Compound & Space group & Method & Theoretical band gap E$_{g}$ [eV] & lab value \\
\hline
Ba$_{4}$FeIr$_{2}$O$_{10}$ & Cmc2$_{1}$ & r2SCAN+U & 0.0 & - \\
Fr$_{3}$H$_{6}$Ir & Fm$\bar{3}$m & HSE06 & 4.0 & - \\
C$_{8}$H$_{22}$N$_{2}$O$_{7}$ & P2$_{1}$ & HSE06 & 6.5 & - \\
CuScS2 & R3m & HSE06 & 1.6 & CuScS2 (P3m1): band gap 2.05 eV (powder, diffuse reflection spectroscopy) \\
Na$_{2}$NiO$_{6}$Pd$_{2}$ & C2/m & HSE06 & 2.7 & - \\
GeSnTe$_{2}$ & Pnma & HSE06 & 0.6 & - \\
O$_{5}$SnSr$_{2}$Zn & Cmc2$_{1}$ & HSE06 & 3.5 & - \\
Au$_{2}$F$_{8}$Pb & I422 & HSE06 & 3.6 & - \\
C$_{14}$H$_{13}$Cl$_{2}$NO$_{4}$ & P$\bar{1}$ & HSE06 & 5.2 & - \\
Br$_{4}$HPu & P$\bar{1}$ & HSE06 & 3.0 & - \\
AsLi & P2$_{1}$/c & GW (G0W0@r2SCAN) & 1.2 & - \\
Ga$_{2}$SeTe$_{2}$ & Cc & GW (G0W0@r2SCAN) & 2.2 & Ga2SeTe2 (defect zincblende, vacancies without long-range order, F-43m): band gap 1.27 eV (optical transmission and reflectance) \\
MgO$_{6}$PaU & P$\bar{3}$1c & r2SCAN & 1.5 & - \\
Li4HfIrO6 & C2 & HSE06 & 1.5 & - \\
Br$_{9}$Cs$_{3}$Ge$_{2}$ & P3m1 & HSE06 & 1.2 & - \\
CeCs$_{2}$Pa$_{2}$Se$_{6}$ & C2/m & r2SCAN+rVV10 & 0.0 & - \\
Br$_{6}$KRbTh & P$\bar{3}$1c & HSE06 & 5.7 & - \\
AuFe$_{2}$Pt & P4/mmm & r2SCAN & 0.0 & - \\
Cl$_{4}$CsCuK & P2$_{1}$/m & r2SCAN+U+rVV10 & 1.1 & - \\
Cd$_{2}$O$_{5}$U & C2/c & HSE06 & 3.9 & - \\
F$_{6}$NaRbZn$_{2}$ & P4/mmm & HSE06 & 6.1 & - \\
C10H8MnN14 & P-1 & r2SCAN+rVV10 & 1.6 & - \\
Sc3PdAl3Sn2 & P-62m & r2SCAN & 0.0 & - \\
FeGeRh$_{2}$ & I4/mmm & HSE06 & 0.0 & - \\
Ag$_{2}$Rb$_{2}$Se$_{4}$U & C2/m & r2SCAN+rVV10 & 0.7 & - \\
C$_{3}$H$_{6}$KNO$_{5}$ & P2$_{1}$/c & HSE06 & 6.2 & - \\
BiCr3(BO3)4 & R32 & HSE06 & 4.3 & - \\
Cl$_{4}$KRbSr & I4mm & r2SCAN+rVV10 & 5.2 & - \\
BaCeBeSe4 & P21/m & HSE06 & 0.0 & - \\
Bi$_{2}$Cl$_{7}$Fr & Cmmm & HSE06 & 2.6 & - \\
Fe$_{4}$IrNi$_{7}$ & P$\bar{1}$ & r2SCAN & 0.0 & - \\
CsLi3Np2S6 & C2/m & r2SCAN+rVV10 & 0.9 & - \\